compound & symmetry & method & average volume per atom [Å³/atom] & measured \\
\hline
LuYAl2O6 & #31 & HSE06 & 10.0 & - \\
CdZnSn2O6 & R-3 & r2SCAN & 12.2 & - \\
Na4Cr5O10 & #12 & r²SCAN+U & 10.6 & - \\
Ru4SeS7 & Pm & r2SCAN & 15.8 & - \\
Mg63Zn8GeN48 & #143 & r2SCAN & 12.4 & - \\
Sc2WO6 & #19 & r2SCAN & 11.7 & - \\
LiGdMg2Mo6O16 & #156 & r²SCAN+U & 11.6 & - \\
Cd31CmPTe23S8 & #8 & r²SCAN+rVV10 & 31.9 & - \\
Y2Th3Sn3 & #193 & r2SCAN & 29.9 & - \\
ZnSb2O4 & P42/mbc & HSE06 & 15.8 & volume 15.28 Å³/atom (diffraction) \\
BaLaAlTiO6 & #99 & r2SCAN & 11.9 & - \\
TlGa3F12 & R-3m & r2SCAN & 17.6 & - \\
Zr6Ta2C7 & #225 & r2SCAN & 13.2 & - \\
CaAlGeN3 & #4 & r²SCAN+rVV10 & 12.5 & - \\
TaNb29O31 & #75 & r2SCAN & 12.4 & - \\
CaGaAlSi & #156 & r2SCAN & 21.7 & - \\